Simulation summary

At the PET-MAD-S 1.6 (machine-learned potential) level, the Cd3Hg3S3TeSe2 (10-10) surface [P31m] (film 6.4 angstroms in thickness) shows a surface energy of 0.27 J/m2.

In the lab, AlN (P63mc) shows an electron affinity of 1.9 eV. According to PBEsol+D3(BJ), the zincblende AlN (110) surface (film 10.8 angstroms in thickness) has an electron affinity of 3.05 eV.

According to r2SCAN+rVV10, an isolated sheet of PbSnO2 [I-4m2] (thickness 1 layer) has an ionization potential of 4.96 eV.

At the DFT-LDA level, Ca2TiSnO6 [P4/mmm] (remark: doubtful: it includes the strain energy of another functional's geometry) shows a formation energy of -2.93 eV/atom.

At the GGA-PBEsol level, Si2Sb3AsO14 [P3] shows a volume of 14.6 Å³/atom.

According to GGA-PBEsol, zincblende SnSi has a lattice constant a of 5.992 Å.

At the GGA-PBE level, a neutral Y vacancy in YCo3B2 [P6/mmm] (simulation box of 36 atoms) shows a density of states within about 0.4 eV of the Fermi level of 0.707 states/eV per atom.

According to r2SCAN+rVV10, the Fe2S3 (0001) surface [R-3c] (film 4.6 angstroms in thickness) (remark: doubtful) has a computed band gap of 0.00 eV.

According to GGA-PBE, Al2PAs [P3m1] has a volume of 22.2 Å³/atom.

According to PET-MAD-S 1.6 (machine-learned potential), a Si-on-Al substitution (site 2 of 4) in YGaAl4N6 [Cm] (substitution level 1/8) has a substitution energy of 1.16 eV.

When GaSe (P63mc) is measured, the volume is 24.41 Å³/atom (diffraction). According to PET-OMat-S+D3(BJ) (machine-learned potential), 4H-GaSe has a volume of 24.5 Å³/atom.

According to MACE-MPA-0 (machine-learned potential), the TiNbN2 (001) surface [I4_1/amd] (film 10.7 angstroms in thickness) has a surface energy of 1.08 J/m2.

According to GGA-PBEsol, a neutral Ni vacancy (14-fold site) in Ni20B6Sn3 [Fm-3m] (simulation box of 29 atoms) has a computed gap between filled and empty levels of 0.000 eV.

According to GGA-PBE, the Ag2BrI (11-20) surface [R3m] (film 8.9 angstroms in thickness) has an electron affinity of 4.09 eV.

At the MACE-MPA-0 (machine-learned potential) level, the TiWO5 (100) surface [Pmn2_1] (film 3.8 angstroms in thickness) shows a surface energy of 0.43 J/m2.

According to GGA-PBE, the Sn2CGe (11-20) surface [R3m] (film 5.9 angstroms in thickness) has an ionization potential of 4.21 eV.